Computed values

When a neutral Ga-on-Li antisite (site 1 of 2) in Li2InGaSe4 (I-4) (40-atom cell) is calculated with HLE17, the calculated widest DOS gap near the Fermi level E$_F$ is 1.492 eV and the calculated ε(lowest unoccupied) − ε(highest occupied) is 1.090 eV.
As measured, undoped HgS (cinnabar (alpha), P3121) has a band gap of 2.1 eV (direct). When a Mo-on-Hg substitution in cinnabar (HgS) (1 in 12) is calculated with HSE06 (remark: doubtful: the moment doesn't fit the electron count, so bands are partly filled on this k-mesh), the calculated widest DOS gap near the Fermi level E$_F$ is 1.041 eV, the calculated ε(lowest unoccupied) − ε(highest occupied) is 0.000 eV, the total magnetization of the cell is 2.25 μB and the highest spin moment of any atom is 2.090 μB.
We ran HSE06 on a Mn-on-Fe substitution in francium iron fluoride Fr$_3$FeF$_6$ (No. 225) (1 in 4) (remark: doubtful) and found that its calculated widest DOS gap near the Fermi level E$_F$ is 2.502 eV and its calculated ε(lowest unoccupied) − ε(highest occupied) is 2.502 eV.
We ran HSE06 on a Mg-on-Au substitution in francium gold selenide FrAu$_3$Se$_2$ (No. 164) (1 in 18) and found that its calculated widest DOS gap near the Fermi level E$_F$ is 2.580 eV and its calculated ε(lowest unoccupied) − ε(highest occupied) is 0.000 eV.
When Ba2ScBiO6 (R-3) is calculated with HSEsol, the calculated widest DOS gap near the Fermi level E$_F$ is 3.419 eV and the calculated ε(lowest unoccupied) − ε(highest occupied) is 3.419 eV.
We ran r²SCANh on a neutral H interstitial defect in Ag$_2$Ba$_2$SeTeF$_2$ (No. 99) (32-atom cell) and found that its calculated widest DOS gap near the Fermi level E$_F$ is 1.529 eV, its calculated ε(lowest unoccupied) − ε(highest occupied) is 1.529 eV, its total magnetization of the cell is 1 μB and its highest spin moment of any atom is 0.361 μB.
When a neutral Cu-on-Ti antisite in copper titanium telluride Cu$_4$TiTe$_4$ (No. 121) (36-atom cell) is calculated with HSE06, the calculated widest DOS gap near the Fermi level E$_F$ is 0.962 eV and the calculated ε(lowest unoccupied) − ε(highest occupied) is 0.000 eV.
Experimentally, CdZn5Se6 (alloy, F-43m) has a band gap of 2.43 eV (295 K, free-exciton photoluminescence). We ran PBE0 on CdZn5Se6 (C222) and found that its calculated widest DOS gap near the Fermi level E$_F$ is 2.783 eV and its calculated ε(lowest unoccupied) − ε(highest occupied) is 2.783 eV.
When the aluminum vanadium oxide AlVO$_4$ (No. 13) is calculated with B3LYP, the calculated widest DOS gap near the Fermi level E$_F$ is 3.290 eV and the calculated ε(lowest unoccupied) − ε(highest occupied) is 3.290 eV.
When a Se-on-O substitution in MgBa$_2$B$_2$O$_6$ (No. 166) (1 in 24) is calculated with HSE06 (remark: doubtful: the cell isn't fully relaxed), the calculated widest DOS gap near the Fermi level E$_F$ is 5.299 eV and the calculated ε(lowest unoccupied) − ε(highest occupied) is 5.299 eV.
Experiment gives GaP (P63mc) a band gap of 2.19 eV (nanostructure, film, 10 K, photoluminescence excitation). We ran mBEEF on wurtzite GaP (P63mc) and found that its calculated widest DOS gap near the Fermi level E$_F$ is 1.886 eV and its calculated ε(lowest unoccupied) − ε(highest occupied) is 1.886 eV.
We ran B3PW91 on a neutral Cs-on-K antisite in cesium potassium cadmium phosphide Cs$_2$K$_2$CdP$_2$ (No. 166) (49-atom cell) and found that its calculated widest DOS gap near the Fermi level E$_F$ is 1.818 eV and its calculated ε(lowest unoccupied) − ε(highest occupied) is 1.818 eV.